{"compound": "6H-ZnSe", "space_group": "P63mc", "method": "DFT-r2SCAN", "volume [Å³ per atom]": 23, "measured": "ZnSe (F-43m): volume = 22.55 Å³/atom (diffraction)"}
{"compound": "BiRbO2", "space_group": "C2/c", "method": "DFT-r2SCAN", "volume [Å³ per atom]": 21}
{"compound": "Ca5SeS4", "space_group": "C2/m", "method": "DFT-r2SCAN", "volume [Å³ per atom]": 24}
{"compound": "Mo2FeRbO8", "space_group": "P-3m1", "method": "r²SCAN+U", "volume [Å³ per atom]": 18}